Calculated properties

DFT-PBEsol gives CdBeSSe in Pmm2 an E_f of -0.70 eV per atom.
DFT-PBEsol gives TiTaC2 in P2/m a DOS near EF (about ±0.4 eV) of 0.294 states/eV per atom.
DFT-PBEsol predicts that BaMn2Bi2 in I4/mmm (remark: not the ground state) has a DOS near EF (about ±0.2 eV) of 0.948 states/eV per atom, a spin polarization P close to the Fermi level of -46.44 % and a maximum site-projected spin moment of 3.674 Bohr magnetons. Experimentally, it has an ordered moment of 3.83 μB (for Mn, at 4 K, by neutron diffraction, on a single crystal).
rev-vdW-DF2 gives Pb8SSe5Te2 in Pm an E_f of -0.51 eV per atom.
MACE-MPA-0 (machine-learned potential) gives ordered Sn0.125Si0.375Ge0.5 in P-43m (biaxial ε∥ = -1%, (001) plane) an atomic volume of 23.0 Å^3/atom.
RPBE gives K2IBr in P4/mmm an electron effective mass m* of 0.40 mₑ.
PET-OMat-S (machine-learned potential) gives Ni3AlC in Pm-3m an atomic volume of 10.6 Å^3/atom.
HSEsol gives TiHf2O6 in C222 (+3.6% shear strain between [100] and [010]) (remark: doubtful: it includes the strain energy of another functional's geometry) a strain energy of 1.734 meV per atom.